Calculated properties

Formula	Space group	System	Theory	Remark	Result	expt.
Mg3FeO4	Pm-3m	-	r2SCAN+rVV10	not the ground state	largest spin moment on one atom 3.442 μB	-
CuCrO2	Cmcm	at 4.5 gigapascals	TASK	-	largest spin moment on one atom 2.977 μB	CuCrO2 (R-3m) at ambient pressure: ordered moment 2.8 μB (single crystal, for Cr, 5 K, neutron diffraction)
MnAl2Te4	I-42m	-	mTASK	-	largest spin moment on one atom 4.592 μB	-
Sr2CoZnO2Se2	P3m1	uniaxial [11-20] strain of -0.5%	DFT (r2SCAN)	not the ground state	largest spin moment on one atom 2.337 μB; energy relative to the unstrained cell 0.135 meV/atom; uniaxial stress, positive in tension -0.423 GPa	-
MnZrF6	R-3	-	TASK	-	largest spin moment on one atom 4.716 μB	-
CsNdO2	R-3m	-	DFT-PBEsol	-	largest spin moment on one atom 2.885 μB	-
MoN2F4	P-1	at 2 GPa	r2SCAN+rVV10	-	largest spin moment on one atom 1.199 μB	-
CuNiO2	C2/m	ε_biax = +1% in the (001) plane, all other strains zero	r2SCAN+rVV10	doubtful	largest spin moment on one atom 1.559 μB; energy relative to the unstrained cell 2.467 meV/atom; mean in-plane stress, positive in tension 4.107 GPa	-
Ba2RuInO6	Fm-3m	-	PBEsol+SOC	not the ground state	largest spin moment on one atom 1.865 μB; largest orbital moment on one atom, in size 0.040 μB	-
ilmenite-type MnNiO3	-	biaxial ε_∥ = -1%, (0001) plane	ωB97X	-	largest spin moment on one atom 2.835 μB	unstrained MnNiO3 (R-3): ordered moment 2.2 μB (for Mn, neutron diffraction)
Ti2CuIn	P4/mmm	-	DFT (r2SCAN)	doubtful	largest spin moment on one atom 0.829 μB	-
Sr2Fe2OS2Cl2	I4/mmm	-	hybrid DFT (HSE06)	-	largest spin moment on one atom 3.571 μB	-
Ni2Ge3O8	C2/m	-	r2SCAN+rVV10	-	largest spin moment on one atom 1.673 μB	-
CsLiMnTe2	I-4m2	-0.8% biaxial strain in the (001) plane	LAK	not the ground state	largest spin moment on one atom 4.410 μB	-
Cu2NiSiO4	P2/m	uniaxial [001] strain of -0.8%	LAK	-	largest spin moment on one atom 1.648 μB	-
MnGa2S4	P-3m1	-	r2SCAN+rVV10	not the ground state	largest spin moment on one atom 4.422 μB	-
cubic Cs2NaFeCl6	-	shear strain of +1.5% between the [001] and [110] directions	B1WC	-	largest spin moment on one atom 4.025 μB; energy relative to the unstrained cell 0.281 meV/atom; shear stress 0.176 GPa	unstrained Cs2NaFeCl6 (Fm-3m): ordered moment 3.4 μB (for Fe, 1.5 K, neutron powder diffraction)
MnPtO3	R-3	-	vdW-DF2	-	largest spin moment on one atom 4.337 μB	-
Gd3ZrO	P-4m2	-	hybrid DFT (HSE06)	-	largest spin moment on one atom 7.146 μB	-
HfVF6	Fm-3m	-	PBEsol+SOC	-	largest spin moment on one atom 2.629 μB; largest orbital moment on one atom, in size 0.055 μB	-
KErTe2	R-3m	-	hybrid DFT (HSE06)	-	largest spin moment on one atom 3.013 μB	-
orthorhombic CuGeO3	-	uniaxial [010] strain of -1.5%, laterally clamped	TASK	not the ground state	largest spin moment on one atom 0.704 μB	-
NaMoTl2F6	Fm-3m	ε_biax = +2% in the (111) plane, all other strains zero	DD-r2SCANH	-	largest spin moment on one atom 2.033 μB	-
SrRuTeO6	P312	uniaxial [0001] strain of -0.8%	hybrid DFT (HSE06)	-	largest spin moment on one atom 1.338 μB; energy relative to the unstrained cell 0.269 meV/atom; uniaxial stress, positive in tension -0.759 GPa	-
La2Mn2O3Se2	I4/mmm	-	TASK	-	largest spin moment on one atom 4.493 μB	ordered moment 4.5 μB (tetragonal layered, for Mn, neutron powder diffraction)
AgCuF6	R-3	biaxial ε_∥ = +1.2%, (11-20) plane	AM05	doubtful: a missing or small moment may come from starting with too little spin, or none	largest spin moment on one atom 0.000 μB	-
WCrO4	Immm	-	DFT-PBEsol	-	largest spin moment on one atom 2.293 μB	-
Fr2MnI2Cl4	I4/mmm	-	DFT (r2SCAN)	-	largest spin moment on one atom 3.222 μB	-
NaRuF6	R-3	biaxial ε_∥ = -1%, (0001) plane	DFT (r2SCAN)	-	largest spin moment on one atom 1.841 μB; energy relative to the unstrained cell 0.112 meV/atom; mean in-plane stress, positive in tension -0.119 GPa	-
Li2MoOF5	Cm	-	MVS	-	largest spin moment on one atom 0.942 μB	-
VSeBr	P21/m	at 6 GPa	MN15-L	-	largest spin moment on one atom 2.144 μB	-
PtNO2F6	Cmmm	at 1.5 GPa	HSE06+D3(BJ)	-	largest spin moment on one atom 0.495 μB	-